Calculated properties

Calculations on trigonal LuGeSbO6 [P312, #149] with DFT-HSE06 yield a theoretical least direct gap of 5.56 eV, a density of 7.27 g/cm³ and an energy above competing phases of -18 meV/atom. With DFT-PBE, we obtain for LiBaPO4 [P63] a theoretical least direct gap of 4.96 eV. Calculations on orthorhombic Ca(BrO3)2 [Fdd2, #43] with DFT-r2SCAN yield a theoretical least direct gap of 4.91 eV. Calculations on wurtzite LiF [P6_3mc, #186] with DFT-HSE06 yield a theoretical least direct gap of 10.02 eV. As measured, LiF (Fm-3m) has a band gap of 14.2 eV. With r²SCAN+rVV10, we obtain for tetragonal CsKCl2 [I4_1/amd, #141] a theoretical least direct gap of 5.36 eV. Calculations on RbNiCl3 [Pm-3m] with r²SCAN+U yield a theoretical least direct gap of 2.48 eV. Calculations on tetragonal SrSiN2 [I-42d, #122] with DFT-HSE06 yield a theoretical least direct gap of 4.77 eV. Measurements on SrSiN2 (P21/c) find a band gap of 4.2 eV (powder, diffuse reflectance). With DFT-HSE06, we obtain for orthorhombic BaLu2ZnO5 [Pmmn, #59] a theoretical least direct gap of 4.56 eV. Calculations on CrNbO4 [Cmmm] with DFT-r2SCAN yield a theoretical least direct gap of 0.71 eV. In the lab, CrNbO4 (alloy, P42/mnm) shows a band gap of 2.39 eV (UV-vis diffuse reflectance). Calculations on trigonal CsLuF4 [P-3m1, #164] with DFT-HSE06 yield a theoretical least direct gap of 8.96 eV. With r²SCAN+rVV10, we obtain for orthorhombic Cs2AgNbS4 [Fddd, #70] a theoretical least direct gap of 2.32 eV. With DFT-HSE06, we obtain for orthorhombic BiIrSe2S [Pnma, #62] a theoretical least direct gap of 1.43 eV. With DFT-r2SCAN, we obtain for Li2CrMn3As3 [C2/c] a theoretical least direct gap of 0.56 eV. Calculations on triclinic BaGa2GeS6 [P1, #1] with HSEsol yield a theoretical least direct gap of 3.81 eV, a density of 3.95 g/cm³ and an energy above competing phases of -6 meV/atom. In experiments on BaGa2GeS6 (trigonal, R3), the band gap is 3.26 eV and the density is 3.902 g/cm³ (X-ray density). Calculations on tetragonal NaLi2AlF6 [P4_2/n, #86] with DFT-HSE06 yield a theoretical least direct gap of 10.62 eV. With DFT-HSE06, we obtain for monoclinic K3Sc2Sb3 [C2/m, #12] a theoretical least direct gap of 1.62 eV. Calculations on tetragonal ZnBe2N2 [I-4m2, #119] with DFT-HSE06 yield a theoretical least direct gap of 3.39 eV. With DFT-r2SCAN, we obtain for rhombohedral CsYCd3Te5 [R3m, #160] a theoretical least direct gap of 1.58 eV. With r²SCANh, we obtain for monoclinic Cd4GeS6 [Cc, #9] a theoretical least direct gap of 2.48 eV, a density of 4.54 g/cm³ and an energy above competing phases of 1 meV/atom. As measured, it has a band gap of 2.52 eV and a density of 4.57 g/cm³ (monoclinic). With DFT-HSE06, we obtain for double perovskite Ba2LuTaO6 a theoretical least direct gap of 5.07 eV, a theoretical band gap with spin-orbit coupling of 4.99 eV, a density of 8.19 g/cm³ and an energy above competing phases of -75 meV/atom. Calculations on orthorhombic CsCu2VS4 [Ama2, #40] with DFT-HSE06 yield a theoretical least direct gap of 2.31 eV. Calculations on cubic YCoTe [F-43m, #216] with DFT-HSE06 yield a theoretical least direct gap of 1.57 eV. With DFT-HSE06, we obtain for SrMgO2 [P4/nmm] a theoretical least direct gap of 5.00 eV and a density of 4.38 g/cm³. Calculations on O3-LiCrO2 with DFT-HSE06 yield a theoretical least direct gap of 5.01 eV.